Calculated properties

Within PBEsol, AlBa2NbO6 [No. 123] (remark: without LO-TO splitting) is found to have an ω_max(Γ) of 685 1/cm. Al2PAs [No. 160] (+3% uniaxial strain along [0001], other dimensions held) was studied in PBEsol (remark: without LO-TO splitting), where its ω_max(Γ) equals 399 1/cm. In experiments on InP (F-43m), the highest zone-centre phonon is 304 cm⁻¹ (at room temperature, by Raman scattering, on a single crystal). Within Vashishta (force field), zinc-blende InP [F-43m] (+2% biaxial strain in the (001) plane, other dimensions held) (remark: without LO-TO splitting) is found to have an ω_max(Γ) of 290 1/cm. In experiments on LiCoO2 (R-3m), the highest zone-centre phonon is 594 cm⁻¹ (powder, Raman mapping). Within PBEsol, layered LiCoO2 (remark: without LO-TO splitting) is found to have an ω_max(Γ) of 586 1/cm. Within MACE-MPA-0 (machine-learned potential), GaBAsSb [R3m] (remark: without LO-TO splitting) is found to have an ω_max(Γ) of 488 1/cm. As measured, AgBr (Fm-3m) has a highest zone-centre phonon of 85 cm⁻¹ (25 K, far-infrared reflection). bromargyrite (AgBr) was studied in PET-OMAD-S (machine-learned potential) (remark: without LO-TO splitting), where its ω_max(Γ) equals 89 1/cm. In2AsP [No. 115] (-1% uniaxial strain along [001]) was studied in PET-OMAD-S (machine-learned potential) (remark: without LO-TO splitting), where its ω_max(Γ) equals 299 1/cm. Hg3S2Te [No. 156] was studied in SevenNet-0 (machine-learned potential) (remark: without LO-TO splitting), where its ω_max(Γ) equals 251 1/cm. Within PBEsol, RuPt2Ni [No. 123] (-3.6% uniaxial strain along [110]) (remark: without LO-TO splitting) is found to have an ω_max(Γ) of 239 1/cm. LiScHfZrO6 [No. 82] was studied in SevenNet-l3i5 (machine-learned potential) (remark: without LO-TO splitting), where its ω_max(Γ) equals 821 1/cm. Within SevenNet-l3i5 (machine-learned potential), Mn2Ni4AuSi [R-3m] (remark: without LO-TO splitting) is found to have an ω_max(Γ) of 332 1/cm. Within LDA, Bi3SbSe6 [R3m] (remark: without LO-TO splitting) is found to have an ω_max(Γ) of 197 1/cm. RePtSb [No. 216] was studied in AM05 (remark: without LO-TO splitting), where its ω_max(Γ) equals 160 1/cm. Within PBE, Pb2SeTe [No. 123] (remark: without LO-TO splitting) is found to have an ω_max(Γ) of 77 1/cm. Within r2SCAN, Cd2SeTe [No. 160] (remark: without LO-TO splitting) is found to have an ω_max(Γ) of 173 1/cm. NaLiBi2O6 [No. 65] was studied in MACE-MPA-0 (machine-learned potential) (remark: without LO-TO splitting), where its ω_max(Γ) equals 598 1/cm.